DFT results

## WMoS4, sheet
LDA (VWN) results
calculated band gap: 1.81 eV

## ZnSiO3 (space group R32)
DFT (LDA) results
calculated band gap: 2.95 eV

## scheelite-type ReAgO4
HSE06@PBE results
calculated band gap: 3.78 eV

## ordered Mg0.5Zn0.5Se0.25Te0.75 (space group Pm), +3% biaxial strain in the (001) plane
GLLB-SC results
calculated band gap: 1.39 eV

## AlPbSiH (space group P3m1)
HSEsol results
calculated band gap: 0.00 eV

## CuPt-ordered Ga0.5Al0.5As
HSE06@PBE results
calculated band gap: 1.56 eV

## MoTa (space group P4/nmm)
optB88-vdW results
calculated band gap: 0.00 eV

## ordered Hf0.5Ti0.5O2 (space group P-42_1m), +0.5% uniaxial strain along [100]
B3LYP results
calculated band gap: 4.02 eV
expt.: Hf0.5Ti0.5O2 (orthorhombic, Pbcn): optical gap = 3.42 eV (film, annealed, indirect allowed transition, XPS Hf:Ti 0.38:0.62, optical absorption)

## SnZrBa2O6 (space group Fm-3m)
DFT (PBEsol) results
calculated band gap: 3.59 eV
expt.: BaZr0.5Sn0.5O3 (alloy, Pm-3m): band gap = 4.2 eV (UV-vis diffuse reflectance at room temperature)

## pyrargyrite Ag3SbS3 (space group R3c), -1.6% biaxial strain in the (0001) plane
PW91 results
calculated band gap: 0.42 eV
expt.: unstrained Ag3SbS3 (R3c): band gap = 1.91 eV (single crystal, 300 K, optical absorption edge)

## SnCs2I6 (space group Fm-3m), +1.5% biaxial strain in the (001) plane
HSEsol results
calculated band gap: 0.62 eV

## Au3CuSn2 (space group Immm)
DFT (PBE) results
remark: doubtful: it relaxed to a cell whose proportions differ from the given one's by over 8%
calculated band gap: 0.00 eV

## NiSi3P4 (space group I-42m), +1.5% biaxial strain in the (110) plane
mBJ results
calculated band gap: 0.60 eV

## Y2Lu4O9 (space group R3)
hybrid DFT (HSE06) results
calculated band gap: 5.83 eV

## FeCo (space group P2_1/m)
DFT (LDA) results
calculated band gap: 0.00 eV
expt.: FeCo (phase not stated): band gap = 0 eV (metallic, no gap)

## NbTiBa2O6 (space group P4/mmm), at 5 GPa
DFT (PBE) results
calculated band gap: 0.00 eV

## Ti2CSi (space group Pmmn), on the lattice of Zr2CSi
DFT (r2SCAN) results
calculated band gap: 0.00 eV

## BN (space group P63/mmc)
HSEsol results
calculated band gap: 4.82 eV
expt.: band gap = 6.4 eV (hexagonal, approximate)

## Ba2Au3Sb3O8 (space group R32)
TPSS results
calculated band gap: 0.00 eV

## ordered W0.5Mo0.5S1.5Se0.5 (space group P3m1), -1% biaxial strain in the (0001) plane
HSE06@PBE results
calculated band gap: 1.28 eV

## 4H-SiC (space group P6_3mc), +1% biaxial strain in the (10-10) plane
PBE+D3(BJ) results
calculated band gap: 2.07 eV
expt.: unstrained SiC (4H polytype, P63mc): band gap = 3.26 eV

## GeSi2 (space group I-4m2), -1% uniaxial strain along [001]
GW (G0W0@PBE) results
calculated band gap: 0.88 eV

## nickeline (NiAs) (space group P63/mmc)
rVV10 results
calculated band gap: 0.00 eV
expt.: band gap = 0 eV (niccolite, metallic, no gap)

## Sn2CSiO8 (space group C2), +3% biaxial strain in the (100) plane, other dimensions held
HSE06@PBE results
calculated band gap: 4.20 eV